Computed values

## AlB2-type MnB2 in P6/mmm
r²SCAN results
shear modulus G: 166 GPa
Young modulus: 388 GPa
Poisson's ratio (μ): 0.17
crystal density: 5.38 g cm⁻³
B: 186 GPa
universal anisotropy index A^U: 0.55
lab value: density 5.34 g/cm³ (hexagonal, theoretical density), bulk modulus 169.9 GPa (powder, X-ray diffraction in a diamond anvil cell)

## GdCBr in C2/m
r²SCAN+rVV10 results
shear modulus G: 17.7 GPa
Young modulus: 45.0 GPa
Poisson's ratio (μ): 0.27
crystal density: 6.25 g cm⁻³
B: 30.3 GPa
universal anisotropy index A^U: 2.3

## Sc2Se2S in C2/m, no. 12
r²SCAN results
shear modulus G: 33.1 GPa
Young modulus: 82.5 GPa
Poisson's ratio (μ): 0.25
crystal density: 3.92 g cm⁻³
B: 51.4 GPa
universal anisotropy index A^U: 0.59

## Hf3V8W in P3m1, no. 156
r²SCAN results
shear modulus G: 12.7 GPa
Young modulus: 37.2 GPa
Poisson's ratio (μ): 0.46
crystal density: 10 g cm⁻³
B: 174 GPa
universal anisotropy index A^U: 2.1

## Y2In3Sn3 in Pmmm, no. 47
r²SCAN results
shear modulus G: 19.2 GPa
Young modulus: 52.2 GPa
Poisson's ratio (μ): 0.36
crystal density: 7.21 g cm⁻³
B: 62.0 GPa
universal anisotropy index A^U: 0.43

## VMn2Ru3 in P4/mmm, no. 123
r²SCAN results
shear modulus G: 114 GPa
Young modulus: 291 GPa
Poisson's ratio (μ): 0.28
crystal density: 9.51 g cm⁻³
B: 219 GPa
universal anisotropy index A^U: 0.12

## LaRhC2 in P41
r²SCAN results
shear modulus G: 57.4 GPa
Young modulus: 153 GPa
Poisson's ratio (μ): 0.33
crystal density: 7.27 g cm⁻³
B: 148 GPa
universal anisotropy index A^U: 0.85

## Sr2LaAl2Sb4 in C2/m, no. 12
r²SCAN+rVV10 results
shear modulus G: 16.8 GPa
Young modulus: 44.3 GPa
Poisson's ratio (μ): 0.31
crystal density: 5.10 g cm⁻³
B: 39.6 GPa
universal anisotropy index A^U: 1.2

## Be4TeO7 in F-43m, no. 216
r²SCAN results
shear modulus G: 122 GPa
Young modulus: 305 GPa
Poisson's ratio (μ): 0.25
crystal density: 4.20 g cm⁻³
B: 201 GPa
universal anisotropy index A^U: 0.36
lab value: density 4.2 g/cm³ (cubic, powder, measured density)

## ErZrSb in I4/mmm
r²SCAN results
shear modulus G: 43.5 GPa
Young modulus: 111 GPa
Poisson's ratio (μ): 0.28
crystal density: 8.47 g cm⁻³
B: 83.6 GPa
universal anisotropy index A^U: 0.59

## La5Ag4Al in P4/mmm
r²SCAN results
shear modulus G: 20.2 GPa
Young modulus: 53.8 GPa
Poisson's ratio (μ): 0.33
crystal density: 6.89 g cm⁻³
B: 53.7 GPa
universal anisotropy index A^U: 0.62

## TlTa3O6(SeO3)2 in P-3m1
r²SCAN results
shear modulus G: 26.6 GPa
Young modulus: 70.1 GPa
Poisson's ratio (μ): 0.32
crystal density: 6.71 g cm⁻³
B: 45.2 GPa
universal anisotropy index A^U: 9.4

## ordered V3Ga0.5Al0.5 in Amm2, no. 38
r²SCAN results
shear modulus G: 82.4 GPa
Young modulus: 210 GPa
Poisson's ratio (μ): 0.27
crystal density: 6.10 g cm⁻³
B: 154 GPa
universal anisotropy index A^U: 0.39

## Na8SnSb4 in Fd-3m, no. 227
r²SCAN+rVV10 results
shear modulus G: 10.3 GPa
Young modulus: 26.7 GPa
Poisson's ratio (μ): 0.29
crystal density: 3.29 g cm⁻³
B: 21.6 GPa
universal anisotropy index A^U: 0.65

## LaTi2Ir2 in I4/mmm, no. 139
r²SCAN results
shear modulus G: 31.8 GPa
Young modulus: 88.7 GPa
Poisson's ratio (μ): 0.40
crystal density: 10.3 g cm⁻³
B: 142 GPa
universal anisotropy index A^U: 0.17

## MgZrAgZn in F-43m, no. 216
r²SCAN results
shear modulus G: 42.1 GPa
Young modulus: 110 GPa
Poisson's ratio (μ): 0.31
crystal density: 6.57 g cm⁻³
B: 95.8 GPa
universal anisotropy index A^U: 1.4